1. La-Ni-Sn compound LaNiSn in Pnma: PBEsol density 8.14 g/cm³, states at Fermi level 0.67 per eV per atom
2. AsMn2RbTe in I4mm: r²SCAN linear response magnon speed by linear response 33.3 km/s
3. Mn-Ir compound Mn2Ir in Pnma: r2SCAN density 11.85 g/cm³, energy above competing phases 45 meV/atom, cohesive energy 4.89 eV/atom, states at Fermi level 0.65 per eV per atom
4. Nb-Rh compound Nb7Rh6 in R-3m: r2SCAN density 10.04 g/cm³, energy above competing phases 17 meV/atom, cohesive energy 6.39 eV/atom, states at Fermi level 0.88 per eV per atom
5. B2O6RbTa in R-3m: r2SCAN shear modulus 42 GPa, Young's modulus 106 GPa
6. cesium palladium sulfide (Cs2Pd3S4) in Fmmm: r²SCAN+rVV10 volume 26 Å³/atom; vs measured: Cs2Pd3S4 (C2/m): volume = 25.94 Å³/atom (diffraction)
7. silver copper fluoride (Ag3CuF6) in I4/m: r2SCAN net moment 0.0 μB/atom
8. gadolinium palladium phosphide (Gd3Pd2P4) in R-3m: r2SCAN volume 20 Å³/atom
9. cobalt chromium oxide (CoCr2O7) in R-3c: r²SCAN+U (remark: the magnetic order is undecided) largest atomic moment 2.58 μB, magnetisation 0.00 T, lead of parallel spins over the best other order 0.0 meV per magnetic atom
10. Ti3O in P6222: r2SCAN energy of formation -1.5 eV/atom
11. Mn2O3(OH) in P21: r²SCAN+U largest atomic moment 3.22 μB, magnetisation 1.33 T, size of the spin polarisation at Fermi level 100 %, lead of parallel spins over the best other order 47 meV per magnetic atom
12. EuAsO4 in I41/a: r²SCAN+rVV10 volume 12 Å³/atom; vs measured: EuAsO4 (I41/amd): volume = 13.62 Å³/atom (295 K, diffraction)
13. BiCdIO2 in Cmcm: G0W0 with spin-orbit coupling calculated band gap 2.6 eV; vs measured: BiCdIO2 (alloy, I4/mmm): band gap = 2.52 eV (nanostructure, optical absorption edge)
14. Sr-Tl compound Sr5Tl3 in I4/mcm: r2SCAN volume 39 Å³/atom
15. La-U-Pt-In compound La3U2Pt2In4 in Pbam: r2SCAN (remark: the magnetic order is undecided) net moment 0.0 μB/atom
16. FHfKO2 in P4/mmm: r²SCAN+rVV10 volume 14 Å³/atom